Calculated properties

Experiment gives unstrained TiB2 (P6/mmm) a density of 4.5 g/cm³ (pore-free). Experiment gives unstrained TiB2 (hexagonal, P6/mmm) a = 3.03, c = 3.22 Å. Calculations on AlB2-type titanium diboride [P6/mmm] (+2.4% biaxial strain in the (10-10) plane) with r2SCAN yield a cell parameter along the c axis of 3.299 Å, a crystallographic density Dx of 4.334 g/cm3, a mean nearest-neighbor separation of 1.959 Å, a shortest B–neighbor distance in the first coordination shell of 1.742 Å, a largest B–ligand distance in the first coordination shell of 1.773 Å and a strain perpendicular to the (10-10) plane of -0.561 %. With PBEsol, we obtain for MnHgCl2 [C2/m] (+0.8% biaxial strain in the (010) plane) (remark: doubtful) a cell parameter along the c axis of 9.604 Å. Calculations on MgInAlTe4 [I-4] (+1% uniaxial strain along [100]) with r2SCAN yield a cell parameter along the c axis of 12.30 Å, a crystallographic density Dx of 4.663 g/cm3, a mean nearest-neighbor separation of 2.689 Å, a shortest Te–neighbor distance in the first coordination shell of 2.637 Å, a largest Te–ligand distance in the first coordination shell of 2.820 Å and a mean transverse normal strain of -0.330 %. Experimentally, PbF4 (I4/mmm) has a = 4.247, c = 8.028 Å. Calculations on lead(IV) fluoride [I4/mmm] with rev-vdW-DF2 (remark: doubtful) yield a cell parameter along the c axis of 8.001 Å. With r2SCAN, we obtain for TaV2SiC4 [P3m1] (-2% biaxial strain in the (10-10) plane) a cell parameter along the c axis of 10.47 Å, a crystallographic density Dx of 6.492 g/cm3, a mean nearest-neighbor separation of 1.928 Å, a shortest C–neighbor distance in the first coordination shell of 1.898 Å, a largest C–ligand distance in the first coordination shell of 2.055 Å and a strain perpendicular to the (10-10) plane of 1.681 %. Calculations on CoAg3Zn4 [P4/mmm] with r2SCAN (remark: doubtful) yield a cell parameter along the c axis of 13.98 Å. Calculations on SrAg6F8 [R-3] (-1.5% uniaxial strain along [1-100]) with PBEsol yield a cell parameter along the c axis of 9.463 Å, a crystallographic density Dx of 6.446 g/cm3, a mean nearest-neighbor separation of 2.252 Å, a shortest F–neighbor distance in the first coordination shell of 2.229 Å, a largest F–ligand distance in the first coordination shell of 2.816 Å and a mean transverse normal strain of 0.643 %. Experimentally, unstrained ZrS (P-6m2) has a = 3.446, c = 3.445 Å (powder). Calculations on WC-type zirconium monosulfide (-1% biaxial strain in the (10-10) plane) with r2SCAN yield a cell parameter along the c axis of 3.427 Å, a crystallographic density Dx of 5.785 g/cm3, a mean nearest-neighbor separation of 2.626 Å, a shortest S–neighbor distance in the first coordination shell of 2.626 Å, a largest S–ligand distance in the first coordination shell of 2.635 Å and a strain perpendicular to the (10-10) plane of 0.851 %. Calculations on RbH2I [Pmmn] with r²SCAN+D3(BJ) (remark: doubtful) yield a cell parameter along the c axis of 7.896 Å. With r2SCAN, we obtain for InAlO3 [R3m] (+1.5% uniaxial strain along [11-20]) a cell parameter along the c axis of 17.88 Å, a crystallographic density Dx of 5.758 g/cm3, a mean nearest-neighbor separation of 1.933 Å, a shortest In–neighbor distance in the first coordination shell of 2.158 Å, a largest In–ligand distance in the first coordination shell of 2.194 Å and a mean transverse normal strain of -0.492 %. With r2SCAN, we obtain for Sr2ZnTe2F2 [P-4m2] (+3.6% biaxial strain in the (100) plane) a cell parameter along the c axis of 9.677 Å, a crystallographic density Dx of 5.002 g/cm3, a mean nearest-neighbor separation of 2.583 Å, a shortest Te–neighbor distance in the first coordination shell of 2.682 Å, a largest Te–ligand distance in the first coordination shell of 2.732 Å and a strain perpendicular to the (100) plane of -1.750 %. Calculations on Na3MnH6 [R-3] (-2.4% biaxial strain in the (11-20) plane) with HSE06 yield a cell parameter along the c axis of 12.56 Å, a crystallographic density Dx of 2.077 g/cm3, a mean nearest-neighbor separation of 1.829 Å, a shortest Na–neighbor distance in the first coordination shell of 2.144 Å, a largest Na–ligand distance in the first coordination shell of 3.110 Å and a strain perpendicular to the (11-20) plane of 1.452 %.